* InSbTe$_3$ [Cm]: rVV10 volume per atom 33.3 A^3/atom
* Ba$_2$Ge$_3$Si [P$\bar{6}$m2]: r2SCAN+SOC volume per atom 27.6 A^3/atom
* SrCaTi$_2$SnO$_8$ [Cm]: MACE-MPA-0 (machine-learned potential) volume per atom 13.8 A^3/atom
* ZrCl$_4$ [I$\bar{4}$2m], at 2 gigapascals: HSE06+D3 volume per atom 28.2 A^3/atom; vs experiment: ZrCl4 (P2/c) at ambient pressure: volume 27.82 Å³/atom (diffraction)
* MoNi [Pmma]: optB88-vdW volume per atom 13.2 A^3/atom
* Ag$_{10}$PtAu [Fmmm]: PBEsol volume per atom 16.5 A^3/atom
* EuGe2-type BaSi$_2$: HSE06 volume per atom 25.4 A^3/atom; vs experiment: volume 25.20 Å³/atom (diffraction)
* CaYAu$_2$Ge$_2$ [P$\bar{3}$m1]: PET-OMat-S (machine-learned potential) volume per atom 22.2 A^3/atom
* TiPdZn$_2$ [Imm2]: PBEsol volume per atom 14.2 A^3/atom
* Li$_2$GeO$_3$ [P2$_1$2$_1$2$_1$]: HSE06 volume per atom 11.1 A^3/atom; vs experiment: Li2GeO3 (Cmc21): volume 10.66 Å³/atom (diffraction)
* ScRhCu$_2$ [P4/mmm]: PBEsol volume per atom 13.7 A^3/atom
* MgLa$_2$Zn [Fm$\bar{3}$m]: HSE06 volume per atom 29.0 A^3/atom
* Co$_2$NiSi$_3$P$_6$ [C2], (010) plane strained biaxially by +1.2%: SevenNet-0 (machine-learned potential) (remark: doubtful: it relaxed to a cell whose proportions differ from the given one's by over 8%) volume per atom 16.3 A^3/atom
* V5Ag [Cmmm]: optB86b-vdW volume per atom 13.8 A^3/atom
* δ-GaSe, under uniaxial strain of +2% in the [11$\bar{2}$0] direction: PBEsol+D3 volume per atom 24.0 A^3/atom; vs experiment: unstrained GaSe (P63mc): volume 24.41 Å³/atom (diffraction)
* BiSF [P6$_3$mc]: r2SCAN volume per atom 21.8 A^3/atom
* Ba4Cl3FAt4 [I-42m]: r2SCAN+rVV10+SOC volume per atom 35.2 A^3/atom
* Rb$_2$Pt [Fm$\bar{3}$m]: PET-MAD-S 1.6+D3(BJ) (machine-learned potential) volume per atom 38.5 A^3/atom
* W$_4$S$_5$Se$_3$ [P3m1], at 0.5 gigapascals: HSE06+D3(BJ) volume per atom 17.4 A^3/atom
* LaRuBiO$_6$ [P312]: HSE06 volume per atom 14.5 A^3/atom
* Nb3CO2 [Amm2]: optPBE-vdW volume per atom 12.1 A^3/atom
* MgHf$_2$Sn [P4/mmm]: PBEsol volume per atom 20.6 A^3/atom
* In2Si2O7 [C2/m]: TM volume per atom 12.1 A^3/atom; vs experiment: volume 11.89 Å³/atom (300 K, diffraction)
* HfSiO$_4$ [P$\bar{4}$2$_1$m]: PET-OMAD-S (machine-learned potential) volume per atom 10.0 A^3/atom; vs experiment: HfSiO4 (I41/amd): volume 10.73 Å³/atom (diffraction)